marcasite RuP2, biaxially strained by +3% in the (100) plane, cell otherwise fixed
functional: PBEsol
calculated direct band gap: 0.916 eV

ordered Si0.5Ge0.5 (R3m), (11-20)-plane biaxial strain: +1%
functional: GFN1-xTB (tight binding)
strain energy Es: 2.130 meV/atom
mean in-plane stress (negative in compression): 1.464 GPa

ordered W0.25Mo0.75Te2 (Pm)
functional: optB88-vdW
calculated bandgap: 0.00 eV

ordered MgSi0.75Ge0.25N2 (P1)
functional: SevenNet-0+D3(BJ) (machine-learned potential)
remark: without LO-TO splitting
highest phonon wavenumber at q = 0 (without LO–TO splitting): 919 cm⁻¹

ZnAl2GeO6 (I4/m)
functional: MACE-MPA-0 (machine-learned potential)
volume per atom: 11.5 Å^3/atom

VFeSb (F-43m), lattice fixed to that of NbFeSb
functional: PBE+U
remark: doubtful; without LO-TO splitting
highest phonon wavenumber at q = 0 (without LO–TO splitting): 235 cm⁻¹

Sn3Ge7 (R3m), +0.75% biaxial strain in the (0001) plane
functional: PBE
calculated bandgap: 0.00 eV

Cd5Ge3O8 (Cm)
functional: rVV10
calculated bandgap: 0.00 eV

ordered CsAl0.5Ga0.5S2 (C2), (001)-plane biaxial strain: +2.4%
functional: rev-vdW-DF2
CBM effective mass: 0.36 m_e

half-Heusler TiNiSi, under uniaxial strain of -0.8% in the [111] direction
functional: PBE
volume per atom: 14.4 Å^3/atom
experimental value: unstrained TiNiSi (Pnma): volume 13.19 Å³/atom (diffraction)

TiS2 (P-3m1), under uniaxial strain of +1.2% in the [1-100] direction
functional: AM05
N(E) within ~0.2 eV of EF: 0.186 states/eV per atom
average Fermi velocity: 3.334 10⁵ m/s

Ba2TiSnO6 (P4/mmm), under 4 GPa
functional: PBEsol
volume per atom: 13.1 Å^3/atom